Computed values

Q: What does r2SCAN meta-GGA give for cubic magnesium germanide (on the lattice of Mg2Si)?
A: The G$_{H}$ is 51.64 GPa, the Young's modulus (Voigt–Reuss–Hill average) is 120.3 GPa, the elastic constant C$_{11}$ is 129.8 GPa, the elastic constant C$_{12}$ is 24.81 GPa and the elastic constant C$_{44}$ is 51.08 GPa.
Experiment gives unstrained Mg2Ge (Fm-3m) a shear modulus of 46.9 GPa (single crystal, isotropic average of measured single-crystal elastic constants), a C11 of 118 GPa (single crystal, 298 K, adiabatic), a C12 of 23 GPa and a C44 of 47 GPa (single crystal, 298 K, adiabatic).

Q: What does GGA-PBEsol give for orthorhombic BC$_{2}$N [P222$_{1}$] (-0.8% biaxial strain in the (010) plane)?
A: The V/N is 5.8 Å^3/atom.